Computed values

| Formula | Symmetry | expt. | Theory | Remark | Result |
|---|---|---|---|---|---|
| AgSn2Bi | R-3m | - | r2SCAN+rVV10 | - | real part ε$_1$ of the complex permittivity for 633 nm light -30; imaginary part of the relative permittivity at 633 nm 14 |
| Ta$_2$Nb$_3$Mo intermetallic | Cmmm | - | r2SCAN | - | Ta-5d N(E$_F$) per eV per Ta atom 1.14; Nb-4d N(E$_F$) per eV per Nb atom 0.99; Mo-4d N(E$_F$) per eV per Mo atom 0.81 |
| Y2CrAuC | P4/mmm | - | r2SCAN | - | interband ε$_2$ at 3 eV 9.0; interband ε$_2$ at 5 eV 7.0 |
| strontium dioxide | Immm | SrO2 (I4/mmm): volume = 13.76 Å³/atom (diffraction) | r2SCAN | - | atomic volume 15.2 Å³ per atom |
| VNi6Pt | P-6m2 | - | r2SCAN | metallic, and in good metals electrons carry most of the heat | B/G ratio 2.57; v$_l$ 5.46 km s⁻¹; sound velocity v$_T$ (shear mode) 2.76 km s⁻¹; average acoustic velocity 3.10 km s⁻¹; Debye temperature θ$_D$ 410 K; theoretical minimum κ$_L$ 1.2 W/(m·K) |
| samarium nickel silicide (SmNiSi$_3$) | Cmmm | - | r2SCAN | - | interband ε$_2$ at 0.5 eV 34; interband ε$_2$ at 0.75 eV 24; interband ε$_2$ at 1 eV 18; interband ε$_2$ at 1.25 eV 20; interband ε$_2$ at 1.5 eV 18; interband ε$_2$ at 2 eV 20 |
| barium manganese tantalum oxide (Ba$_2$MnTaO$_6$) | Pnma | - | r2SCAN+U shifted to the HSE06 gap | - | real part of the refractive index for E ∥ a at 589 nm 2.31; refractive index n$_b$ at 589 nm 2.27; real part of the refractive index for E ∥ c at 589 nm 2.27 |
| potassium hexahydroxyplumbate | R$\bar{3}$ | - | r2SCAN+SOC | - | magnitude of the valence-band spin splitting 0.00 meV; linear-in-k valence-band spin-splitting parameter 0.00 eV Å; conduction-band spin splitting Δ$_c$ 0.00 meV; conduction-band spin-splitting coefficient α 0.00 eV Å |
| calcium niobium platinum germanide (Ca$_2$NbPt$_3$Ge$_4$) | P$\bar{4}$m2 | - | r2SCAN | - | ρ × λ (worst axis) 128 ×10⁻¹⁶ Ω m² |
| Np$_2$OCl$_8$ | Immm | - | HSE06 | - | computed band gap 2.81 eV |
| KCu(CO$_3$)F | Pmc2$_1$ | - | r2SCAN+U | - | largest spin magnetic moment in an atom-centered sphere 0.72 Bohr magnetons; altermagnetic stabilisation energy, min E$_{other}$ − min E$_{AM}$ -36 meV per magnetic atom |
| ZnIn$_3$ intermetallic | Pnma | - | r2SCAN | - | real part ε$_1$ of the complex permittivity for 633 nm light -40; imaginary part of the relative permittivity at 633 nm 18 |
| Sr$_2$TeO$_5$ | Cmcm | - | r2SCAN | - | E above hull 120 meV atom⁻¹; E$_{coh}$ 4.72 eV atom⁻¹; calculated density 4.68 g cm⁻³; spin-orbit-corrected formation energy per atom -2.206 eV atom⁻¹ |
| C$_{17}$H$_8$Br$_2$O$_3$ | C2/c | - | r2SCAN+rVV10 | - | first-neighbor distance r(C–H) 1.08 Å; first-neighbor distance r(C–O) 1.23 Å; minimum C–C interatomic distance 1.37 Å; first-neighbor distance r(C–Br) 1.90 Å |
| CsRb2AuO | P4/mmm | - | r2SCAN+rVV10 | - | σ$_{abs}$/V for a small spherical nanoparticle in water at λ = 400–700 nm 2.6 μm²/μm³; σ$_{abs}$/V for a small spherical nanoparticle in water at λ = 700–1350 nm 1.9 μm²/μm³ |
| BaZn2Ga | Amm2 | - | r2SCAN | - | wavelength of the reflectance dip 550 nm; reflectivity at the dip 50 % |